[PBEsol] lithium zirconium iridium germanide (LiZrIrGe) in F-43m, No. 216: atomic volume = 15.0 A^3/atom
[r2SCAN0+SOC] Pb3CdSSeTe2 in Cm, No. 8: atomic volume = 31.7 A^3/atom
[r2SCAN+D3(BJ)] ordered Hf0.5Zr0.5STe in Cm, No. 8: minimum distance from S to its nearest neighbors = 2.512 Å, longest S–neighbour distance in the first coordination sphere = 2.565 Å
[PET-OMat-S (machine-learned potential)] Cd2HgZnTe4 in Pm: modulus of rigidity (Hill average) = 14.26 GPa, Young's modulus (Voigt–Reuss–Hill average) = 37.69 GPa, ω_max(Γ) of the simulation cell = 151.3 cm-1, excess enthalpy over a mechanical mixture of Amm2 Cd3ZnTe4 and Amm2 Hg3ZnTe4 = 1.398 meV per atom, Poisson's ratio (Voigt–Reuss–Hill average) = 0.322, longitudinal sound speed in the polycrystalline material = 3.010 km s⁻¹
[PBEsol] sodium silver antimonide (Na3Ag3Sb2) in R-3m, No. 166, +2% axial strain along [0001] at fixed cross-section: E_strain = 1.445 meV per atom, uniaxial stress (+ tensile, − compressive) = 0.897 GPa
[OFR2] V-In compound V2In in I4/mmm, No. 139: atomic volume = 15.6 A^3/atom
[MS-B86bl] Ti-Ag-Zn-Al compound TiAgZnAl in Pmmm, No. 47: N(E) within ~0.2 eV of E_F = 0.651 states/eV per atom, ⟨v_F⟩ = 4.099 10⁵ m/s
[LDA] AlAg2BTe2Se2 in C2, No. 5 (remark: doubtful: it includes the strain energy of another functional's geometry): excess enthalpy over a mechanical mixture of I-4 Ag2AlBSe4 and I-4 Ag2AlBTe4 = 14.93 meV per atom
[r2SCAN] monoclinic hafnium dioxide: minimum distance from O to its nearest neighbors = 2.034 Å, longest O–neighbour distance in the first coordination sphere = 2.237 Å
[AM05] barium lanthanum sulfide (Ba3La4S9) in R3, No. 146: effective mass of electrons = 1.18 m0
[r2SCAN+rVV10] VHf3C2Si2 in P3m1, No. 156: N(E) within ~0.2 eV of E_F = 0.351 states/eV per atom, spin polarization near E_F = 5.75 %, largest local magnetic moment (spin contribution) = 0.641 Bohr magnetons
[rVV10] ordered LaInSe2.5S0.5 in Cm, No. 8: lowest optical phonon frequency at Γ (imaginary shown as negative) = 31.84 cm-1
[PET-OMat-S (machine-learned potential)] cesium lithium scandium chloride (Cs2LiScCl6) in P-3m1, No. 164: atomic volume = 30.2 A^3/atom [expt.: Cs2LiScCl6 (R-3m): volume 27.66 Å³/atom (diffraction)]
[HSE03] scandium dioxide in P-1, No. 2, +1% uniaxial strain parallel to [001]: calculated band gap = 0.00 eV
[PBEsol] CdK2SiSe4 in I-4, No. 82: calculated band gap = 1.99 eV
[MACE-MPA-0 (machine-learned potential)] Y2EuO4I in P4/mmm, No. 123: atomic volume = 18.7 A^3/atom
[PET-OMAD-S (machine-learned potential)] ZrAuAl in P-6m2: elastic tensor component C44 = 72.44 GPa, ω_max(Γ) of the simulation cell = 332.3 cm-1, Poisson's ratio (Voigt–Reuss–Hill average) = 0.297, longitudinal sound speed in the polycrystalline material = 4.596 km s⁻¹, polycrystalline shear wave velocity = 2.470 km s⁻¹, Debye temperature Θ_D from the average sound velocity = 312.0 K
[PBEsol] Ba3TaN3 in Cmcm: calculated band gap = 0.35 eV
[r2SCAN] lanthanum orthovanadate in P4/nbm, No. 125, under 3 GPa: atomic volume = 13.1 A^3/atom [expt.: LaVO4 (P21/c) at ambient pressure: volume 13.90 Å³/atom (293 K, diffraction)]
[MACE-MPA-0 (machine-learned potential)] CoPt4 in I4/m: lowest optical phonon frequency at Γ (imaginary shown as negative) = 86.54 cm-1
[r2SCAN+rVV10] CdI2-type tin(IV) selenide: calculated lowest direct bandgap = 1.441 eV [expt.: smallest direct gap 1.62 eV (optical measurement)]
[LDA] Hg3Sb2BrCl in P1: ΔH_f = -0.32 eV per atom
[PBEsol] ScMoN3 in Ama2: ΔH_f = -0.89 eV per atom
[vdW-DF] fluorite-type barium dibromide: atomic volume = 39.4 A^3/atom [expt.: BaBr2 (Pnma): volume 33.90 Å³/atom (diffraction)]
[rev-vdW-DF2] silver bismuth sulfide (Ag3BiS4) in I-42m, No. 121: N(E) within ~0.2 eV of E_F = 0.633 states/eV per atom
[PBEsol] Mg-La-Sc-Cd compound MgLaScCd in F-43m, No. 216, +1% uniaxial strain parallel to [100]: lowest optical phonon frequency at Γ (imaginary shown as negative) = 98.34 cm-1
[PET-OMat-S (machine-learned potential)] Nb-Zn-Pt compound NbZnPt2 in P4/mmm, No. 123: B_0 = 214 GPa
[r2SCAN] ordered CaZnSe0.5Te1.5 in Cm, No. 8: ρ = 4.668 g cm⁻³, mean NN distance = 2.636 Å, a-axis length = 15.65 Å, b-axis lattice constant = 4.289 Å, lattice parameter c = 7.232 Å, β (conventional cell) = 99.66 deg
[PBEsol] Au-Ga compound AuGa in Pnma, No. 62: ΔH_f = -0.26 eV per atom
[HSE06] Ag-Cu-Al compound AgCu3Al4 in Cmmm, No. 65: lowest optical phonon frequency at Γ (imaginary shown as negative) = 33.24 cm-1
[rSCAN] ZrWSi in Ima2: atomic volume = 16.5 A^3/atom
[r2SCAN] C15 V2Ta, -2% uniaxial strain parallel to [110]: atomic volume = 14.9 A^3/atom [expt.: unstrained V2Ta (Fd-3m): volume 15.29 Å³/atom (diffraction)]